Calculated properties

* Ni2SiO4 (space group Fd-3m), Cl substituting for O, 1 in 16: HISS (remark: doubtful: the run may have ended in a false, metastable or unconverged electronic or spin state) calculated max. energy gap near E_F 3.505 eV, calculated occupied-unoccupied gap 0.000 eV, largest atomic spin magnetic moment 1.786 μB
* K2Cd3SnP4 (space group Cm): BEEF-vdW (remark: doubtful: it includes the strain energy of another functional's geometry) heat of formation -0.3 eV per atom
* AsP5 (space group Cm), two-dimensional (2D) nanosheet, layer count 1: DFT-LDA (remark: doubtful: it includes the strain energy of another functional's geometry) heat of formation 0.1 eV per atom
* SrPdF6 (space group R-3m): B3LYP calculated max. energy gap near E_F 4.461 eV, calculated occupied-unoccupied gap 4.461 eV
* Sc2Si2O7 (space group P21/c): rigid-ion Morse (force field) atomic volume 11 Å³ per atom; vs measured: Sc2Si2O7 (C2/m): volume 11.47 Å³/atom (diffraction)
* Ca2CuO3 (space group Immm), Pt substituting for Cu, 20% Pt: HSE (remark: doubtful: the average over energy may be far from the value at the Fermi level itself, and can even change the other way) average DOS within approximately ±0.4 eV of the Fermi level 0.048 states/eV per atom
* TiPd (110) (space group P4/mmm), 21.7 Å thick layer: HSE work function φ 4.0 eV
* La3IrPd2Sn3 (space group P-62m), (10-10) surface, 6.5 Å film: BEEF-vdW work function φ 2.9 eV
* CaIrSn (space group P31m), In_Sn, 1/9 substitution: GGA-PBEsol average DOS within approximately ±0.4 eV of the Fermi level 0.505 states/eV per atom
* CsTe2O6 (space group Fd-3m), neutral Cs_i, 36-atom host supercell: HSE average DOS within approximately ±0.4 eV of the Fermi level 0.086 states/eV per atom
* Ru4Rh3 (space group P63/m), neutral Rh vacancy, 28-atom cell: r²SCAN average DOS within approximately ±0.4 eV of the Fermi level 1.007 states/eV per atom
* In6Ga2PtO8 (space group Fm-3m): r²SCAN isotropic shear modulus μ (Hill approximation) 59.51 GPa, polycrystalline Young's modulus (Hill) 156.9 GPa, C11 262.4 GPa, C12 85.30 GPa, C44 45.38 GPa, Poisson's ratio (Voigt–Reuss–Hill average) 0.319
* AgZnGaS3 (010) (space group Cm), 3.8 Å thick layer: r²SCAN ionization energy 6.0 eV
* Ti4NiCu (space group P4/mmm), Co_Ni, 1/4 substitution: r²SCAN ΔE_sub 0.2 eV
* Ba2MgSn6 (10-10) (space group P-3m1), 6.0 Å thick layer: MVS (remark: doubtful) average DOS within approximately ±0.2 eV of the Fermi level 0.365 states/eV per atom
* Zr4TaN4 (space group I4/m), (001) surface, 6.9 Å film: rev-vdW-DF2 work function φ 3.3 eV
* Mg4Pd2Sn5 (space group P2/m), Ga_Sn (site 2 of 3), 1/15 substitution: GGA-PBEsol average DOS within approximately ±0.4 eV of the Fermi level 0.384 states/eV per atom
* Nb2MoAlC2 (space group P3m1): r²SCAN cell parameter a 3.090 angstrom, c-axis length 19.02 angstrom
* BiSb2GaSe6 (space group Cm), two-dimensional (2D) nanosheet, thickness of 3 layers: r²SCAN+rVV10 (remark: doubtful) ionization energy 5.7 eV
* Sr2RhZn (space group R3m), neutral Sr vacancy (site 2 of 2), 28-atom cell: r²SCAN+SOC average DOS within approximately ±0.4 eV of the Fermi level 0.566 states/eV per atom
* BiAt (space group C2/m), P_Bi (5-fold site), 1/12 substitution: HSE06+D3(BJ) (remark: doubtful: it includes the strain energy of another functional's geometry) ΔE_sub 1.5 eV
* TiMnIrZn, thin (110)-oriented layer, thickness ≈ 8 Å, Ta substituted for the outermost Ti: HISS net magnetic moment μ 0.9 μB/atom
* MgGa3 (111) (space group Pm-3m), 7.2 Å thick layer: r²SCAN work function φ 4.0 eV
* MgZr6Sn (space group P-6m2): r²SCAN C33 178.2 GPa, C44 43.96 GPa, Poisson's ratio (Voigt–Reuss–Hill average) 0.291, speed of sound (longitudinal, polycrystalline) 4.935 km s⁻¹, transverse sound velocity v_t of the polycrystalline aggregate 2.680 km s⁻¹, elastic-constant Debye temperature T_D 315.8 K
* YRh2Sn (space group P63/mmc), neutral Rh-on-Y antisite, 32-atom cell: HISS average DOS within approximately ±0.4 eV of the Fermi level 0.449 states/eV per atom
* InSnSb (space group P63mc), Mg_In, doped with 25% magnesium: r²SCAN average DOS within approximately ±0.4 eV of the Fermi level 0.338 states/eV per atom
* KGaSb4 (space group Pnma), Si_Ga, 1/8 substitution: r²SCAN (remark: doubtful) ΔE_sub 1.0 eV
* Al5InAs6 (space group P31m): PET-OMat-S (machine-learned potential) transverse sound velocity v_t of the polycrystalline aggregate 3.041 km s⁻¹, elastic-constant Debye temperature T_D 346.9 K
* Sr2PdCuAs2 (space group P-6m2), Ca_Sr, 1/8 substitution: PET-MAD-S 1.6 (machine-learned potential) ΔE_sub 0.1 eV
* Ba3SrCa2 (space group P4/mmm): r²SCAN cell parameter a 4.864 angstrom, c-axis length 14.35 angstrom, D_calc 2.837 g/cm3, mean NN distance 4.165 angstrom, minimum atomic pair distance r_min 4.140 angstrom
* W7Ag (100) (space group Cmmm), 7.9 Å thick layer: rev-vdW-DF2 (remark: doubtful: it includes the strain energy of another functional's geometry) surface energy γ 3.6 J m⁻²
* Cd2Mn3O8 (110) (space group C2/m), 15.1 Å thick layer: r²SCAN (remark: not the ground state) ionization energy 5.9 eV